- BaMg2As2O8 (R-3): revM06 calculated minimum direct band gap 7.845 eV
- Al3N2As (I-4m2), ε_biax = +1.5% in the (001) plane: PET-OMAD-S (machine-learned potential) E(ε) − E(0) 2.600 meV atom⁻¹, average of the two in-plane principal stresses (tension taken as positive) 1.944 GPa
- Al2SiO5 (Pnnm): r2SCAN longest Al bond length in the first coordination shell 2.072 angstrom
- Ru2CoAl4 (P4/mmm): PBEsol+DMFT max. long-lived d moment (PM state) 0.061 Bohr magnetons, largest instantaneous d-shell magnetic moment 1.355 Bohr magnetons, ratio of the quasiparticle effective mass to the band mass 1.139
- In4GeS3 (I4/mmm): MS-PBEl (remark: doubtful: it includes the strain energy of another functional's geometry) ΔEf -0.24 eV atom⁻¹
- 2H-Si: LC-ωPBE strong optical absorption onset E_onset at 10 μm⁻¹ 7.327 eV, R(589 nm) 18.90 %, refractive index at a wavelength of 589 nm 2.538, extinction coefficient k at 589 nm 0.000, refractive index at a wavelength of 193 nm 3.341, extinction coefficient k at 193 nm 0.000; vs lab value: Si (Fd-3m): refractive index = 3.48 (at 1550 nm)
- NpZn3 (Pm-3m): optPBE-vdW (remark: not the ground state) total magnetic moment per atom 0.00 μB/atom
- AuLi2S2 (I4/mmm): LDA DOS near EF (about ±0.2 eV) 0.374 states/eV per atom
- MnCu4ZnGaSn (P4/mmm): PBEsol+SOC DOS near EF (about ±0.2 eV) 0.343 states/eV per atom, largest local magnetic moment (spin contribution) 3.374 Bohr magnetons, highest atom-resolved orbital moment mL in absolute value 0.003 Bohr magnetons
- BaMg2P2 (I4/mmm): r2SCAN ΔEf -1.10 eV atom⁻¹
- pyrite-type PbO2, uniaxial strain ε = +3% along [111]: SevenNet-0 (machine-learned potential) volume per atom 13.7 Å^3/atom; vs lab value: unstrained PbO2 (P42/mnm): volume = 13.87 Å³/atom (diffraction)
- Au2LiSb (P4/mmm): MVS DOS near EF (about ±0.2 eV) 0.360 states/eV per atom, mean Fermi velocity ⟨vF⟩ 8.053 10⁵ m/s
- Cd2BO3F (R-3c): r2SCAN volume per atom 20.6 Å^3/atom
- PbNiBiF (P4/nmm), +1.5% uniaxial strain along [001], other dimensions held: PBEsol R(589 nm) 48.78 %, refractive index at a wavelength of 589 nm 2.787, extinction coefficient k at 589 nm 2.724, refractive index at a wavelength of 193 nm 0.963, extinction coefficient k at 193 nm 1.825
- HfTaS2Se2 (C2/m): LDA calculated energy band gap 0.00 eV
- Sc6IrCo5 (Cmmm), +4.5% uniaxial strain along [001], other dimensions held: HSE06 total magnetic moment per atom 0.10 μB/atom
- MoPt12 (Im-3): PBEsol volume per atom 15.5 Å^3/atom
- AsTe (Fm-3m), uniaxial strain ε = -0.5% along [001]: MACE-MPA-0 (machine-learned potential) E(ε) − E(0) 0.285 meV atom⁻¹, σ (uniaxial, tension positive) -0.714 GPa
- B27-TiB, ε_biax = +2.4% in the (010) plane: HSE06 calculated energy band gap 0.00 eV; vs lab value: unstrained TiB (Pnma): band gap = 0 eV (a metal, no gap)
- Cd2Ta2O7 (C2/m): HSE06 calculated energy band gap 4.78 eV; vs lab value: Cd2Ta2O7 (Fd-3m): band gap = 3.35 eV
- Sr3SiO (Imma), biaxially strained by +1% in the (100) plane, cell otherwise fixed: rVV10 (remark: doubtful: the gap is so narrow that the bands may be crossed or inverted) calculated energy band gap 0.13 eV; vs lab value: Sr3SiO (Pnma): optical gap = 0.84 eV (from a Tauc plot for a direct gap, at room temperature, by diffuse reflectance, on a pressed powder)
- Cd6S5Se (R3m), P = 1 GPa: BLYP+D3(BJ) CBM effective mass 0.11 m0
- La2OsRhSi4 (Amm2): HSE06 calculated energy band gap 0.00 eV
- CaMgSn2Al (I-4m2), fixed CaMgGa2Al cell: optB88-vdW DOS near EF (about ±0.2 eV) 0.379 states/eV per atom